First-principles data

Compound, Symmetry, System, Functional, Calculated energy band gap [eV], lab value
triclinic PdO2F5, P1, -, mBEEF, 0.00, -
monoclinic AmI2, P21/c, -, HSE06, 1.84, -
rhombohedral Hf2Sc3N4, R-3m, -0.5% uniaxial strain along [0001], PBEsol, 0.00, -
cubic AlPdCr4S8, F-43m, spins parallel, WC, 0.00, -
rhombohedral Y2AsTe, R-3m, -, r²SCAN+SOC, 0.00, -
monoclinic TaYSr2O6, P21/c, at 12 GPa, HSE06, 5.60, "TaYSr2O6 (P21/c) at ambient pressure: optical gap = 4.7 eV (at room temperature, from the onset of optical absorption)"
rhombohedral ZrKS2, R-3m, -, MS2, 0.00, -
Co2CuAl3, P4/mmm, -0.75% biaxial strain in the (100) plane, PBEsol, 0.00, -
tetragonal Al3Ni2, I4/mmm, +2.4% uniaxial strain along [100], HSE06, 0.00, -
triclinic C12H16NiO2S8, P-1, -, r²SCAN, 0.66, -
rhombohedral AgCN, R3m, "+1% biaxial strain in the (11-20) plane, other dimensions held", evGW0@r²SCAN, 6.25, -
monoclinic ordered Cd0.25Hg0.25Zn0.5Te, Pm, +2.4% biaxial strain in the (001) plane, r²SCAN, 0.55, -
Ga2AlP2As, I4/mmm, on the lattice of In2AlP2As, PBEsol+D3(BJ), 0.00, -
tetragonal Pb2GeO4, I4/mmm, -, HSE06, 2.45, -
rhombohedral CS14, R-3m, at 4 GPa, HSE06+D3, 3.31, -
monoclinic CuAg2PS4, C2, -, WC, 0.99, -
monoclinic BiSr4Br5, C2/m, -, HSE06, 1.92, -
monoclinic PdCoFe10, C2/m, -1% uniaxial strain along [010], HSE06, 0.00, -
tetragonal ordered Hf0.5Zr0.5O2, P-4m2, -1.2% biaxial strain in the (001) plane, HSE06@PBE, 6.36, -
orthorhombic CuGe2As3, Imm2, -, r²SCAN, 0.00, -
FeAlSn, I4mm, -, HSE06, 0.00, -
tetragonal Ni2RhIrMo4, P4/mmm, -, LDA, 0.00, -
W2AlInS8, Cm, -, B1WC, 0.95, -
trigonal NiPt2Ti3Si3, P3m1, -, HSE06, 1.35, -
hexagonal N, P63/mmc, -, GW (G₀W₀@HSE06), 14.02, "N2 (Pa-3): optical gap = 8.5 eV (film, 6 K, VUV absorption)"
monoclinic ordered Rb1.5K0.5ZnPb, Pm, "-2.25% biaxial strain in the (001) plane, other dimensions held", HSE06, 0.66, -
antifluorite Mg2Si, -, -, HSEsol, 0.51, "band gap = 0.77 eV (antifluorite, 0 K, indirect)"
Be2ZnSe3, Cc, -, PBEsol, 2.51, -
trigonal VMnKF6, P312, -, SCAN0, 5.05, -
tetragonal HgI, I4/mmm, -2% biaxial strain in the (001) plane, DD-r²SCANH, 2.39, "HgI (I4/mmm): band gap = 2.37 eV (at 300 K, by optical absorption, on a single crystal)"
RbMg4Sb3, P4/mmm, -1% uniaxial strain along [001], r²SCAN, 1.14, -
rhombohedral PbSiC2, R3m, -, rev-vdW-DF2, 0.00, -